Computed values

Within DFT-r2SCAN, In4NSb3 (space group R3m, No. 160) is found to have a mean atomic volume of 30.0 A^3/atom.

SrSnO3 (strontium stannate) (space group Imma, No. 74) (+3.6% [010] uniaxial strain) was studied in DFT-HSE06, where its mean atomic volume equals 13.5 A^3/atom. Measurements on unstrained SrSnO3 (Pnma) find a volume of 13.13 Å³/atom (diffraction).

Sb4S3 (space group R-3m, No. 166) was studied in r2SCAN+rVV10, where its mean atomic volume equals 26.4 A^3/atom.

La2Zn3Si (space group Fmmm) was studied in HISS, where its mean atomic volume equals 22.9 A^3/atom.

CsRb3P2Br10 (space group Pmm2) (at 1 GPa) was studied in DFT-HSE06, where its mean atomic volume equals 34.9 A^3/atom.

Within DFT-PBEsol, NaAgS (space group Cmme, No. 67) is found to have a mean atomic volume of 23.6 A^3/atom.

Within DFT-r2SCAN, ZrTiS4 (space group C2/m, No. 12) is found to have a mean atomic volume of 22.2 A^3/atom.

Within DFT-PBEsol, K2TaCl6 (space group Fm-3m) (+0.5% biaxial strain in the (110) plane) is found to have a mean atomic volume of 25.9 A^3/atom. In the lab, unstrained K2TaCl6 (Fm-3m) shows a volume of 27.72 Å³/atom (293 K, diffraction).

ZnAlPSe (space group R3m, No. 160) was studied in WC, where its mean atomic volume equals 21.7 A^3/atom.

Within PET-OMat-S (machine-learned potential), CsRbOsCl4Br2 (space group I-4m2, No. 119) is found to have a mean atomic volume of 32.8 A^3/atom.

Within SG4, Ac2NOCl (space group P3m1, No. 156) is found to have a mean atomic volume of 22.6 A^3/atom.

Within DFT-HSE06, CuNiO2 (space group I4122) (+1% biaxial strain in the (100) plane) is found to have a mean atomic volume of 10.3 A^3/atom.

Within PET-OMAD-S (machine-learned potential), Nb2Ru (space group I4/mmm) is found to have a mean atomic volume of 16.2 A^3/atom.

Within PET-MAD-S 1.6 (machine-learned potential), CaCu4P2 (space group Cmmm) is found to have a mean atomic volume of 14.3 A^3/atom.

Tl2ZnF4 (space group I4/mmm, No. 139) (-1% (001) biaxial strain) was studied in PET-MAD-S 1.6 (machine-learned potential), where its mean atomic volume equals 16.5 A^3/atom.

Within CHGNet 0.3.0 (machine-learned potential), Fe3CoMn2 (space group C2/m, No. 12) (+1.6% (001) biaxial strain) is found to have a mean atomic volume of 10.7 A^3/atom.

Within r2SCAN+rVV10, Y2IrNi3 (space group R-3m, No. 166) is found to have a mean atomic volume of 15.6 A^3/atom.

Within MACE-MPA-0 (machine-learned potential), TiCrMo2C2N2 (space group P-3m1, No. 164) is found to have a mean atomic volume of 9.7 A^3/atom.

Fe6O (space group P-31m) was studied in DFT-HSE06, where its mean atomic volume equals 12.2 A^3/atom.

Within r2SCAN+D3(BJ), monoclinic CBr4 (space group C2/c) is found to have a mean atomic volume of 30.0 A^3/atom. When it is measured, the volume is 31.88 Å³/atom (diffraction).

Within DFT-PBEsol, EuLiP (space group P63/mmc) is found to have a mean atomic volume of 19.3 A^3/atom.

MnRu8Pt2Pd (space group Amm2, No. 38) was studied in DFT-PBEsol (remark: not the ground state), where its mean atomic volume equals 13.6 A^3/atom.

Na4AuI2Cl (space group P-1) was studied in PET-MAD-S 1.6 (machine-learned potential), where its mean atomic volume equals 28.7 A^3/atom.

Sr2Ag2PSb (space group P-6m2) was studied in PET-OMAD-S (machine-learned potential), where its mean atomic volume equals 25.1 A^3/atom.